DFT results

HSE gives Hf2Se3Te3Ti (Cm, no. 8) (remark: doubtful: it includes the strain energy of another functional's geometry) an E_form of -1.19 eV/atom.
CHGNet 0.3.0 (machine-learned potential) predicts that TaNbMo8 (P4/m) (+1% biaxial strain in the (100) plane) has a volume of 16.4 Å3/atom.
r2SCAN+rVV10 predicts that Cu2CrSe4 (Aem2) (remark: doubtful: it includes the strain energy of another functional's geometry) has an E_form of -0.17 eV/atom.
DD-r2SCANH gives Au2CaS4Si (I222, no. 23) a calculated minimum vertical band gap of 3.450 eV.
r2SCAN+SOC gives CuLa3S7Zr (P63, no. 173) ((10-10)-plane biaxial strain: +2.4%) an electron effective mass m* of 1.12 m_e.
GGA-PBEsol predicts that Sn3GeO8 (Immm) has a volume of 11.5 Å3/atom.
Experimentally, C2H3N (P21/c) has a = 4.102, b = 8.244, c = 7.97 Å (single crystal, 201 K, single-crystal X-ray diffraction, on the paper's own axes). r2SCAN+D3(BJ) predicts that C2H3N (P21/c, no. 14) (1.5 GPa) has a cell parameter a of 3.716 Å, a unit-cell edge length b of 7.737 Å, a length of lattice vector c of 7.409 Å, a ρ of 1.291 g/cm³ and an average nearest-neighbor distance ⟨dNN⟩ of 1.111 Å.
In experiments on O3PbSr (Pnma), the volume is 14.54 Å³/atom (diffraction). r²SCAN gives O3PbSr (Pm-3m, no. 221) a volume of 15.1 Å3/atom.
GGA-PBEsol gives NaCdF3 (R3c) (+1% uniaxial strain along [11-20]) a median optical transition energy of 11.11 eV, an E_strain of 0.171 meV per atom and a tension-positive uniaxial stress of 0.534 GPa.
Experimentally, HgS (P3221) at ambient pressure has a volume of 23.55 Å³/atom (diffraction). rev-vdW-DF2 gives cinnabar (HgS) (1.5 GPa) a volume of 22.9 Å3/atom.
HSE predicts that PbGeSeO6 (P312) (+0.75% uniaxial strain along [0001]) has a volume of 12.9 Å3/atom.
LDA predicts that Al3Fe4Mn (P4/mmm, no. 123) (uniaxially strained by -2% along [001]) (remark: doubtful) has a total magnetic moment per atom of 0.09 μB/atom.
GGA-PBEsol gives CoGaAl2 (Cmcm) (-3% biaxial strain in the (010) plane) a volume of 13.3 Å3/atom.
GGA-PBEsol gives Sr2Bi2O2Se3 (C2/m) (at 6 GPa) a calculated energy band gap of 0.65 eV.
GGA-PBEsol gives Ag2CaLi2P2 (R-3m, no. 166) ((10-10)-plane biaxial strain: -1.6%) a volume of 16.5 Å3/atom.
r²SCAN gives CoGeNi (I4mm, no. 107) (remark: doubtful) an orbital part of the moment on the most strongly magnetic element of 0.033 μB.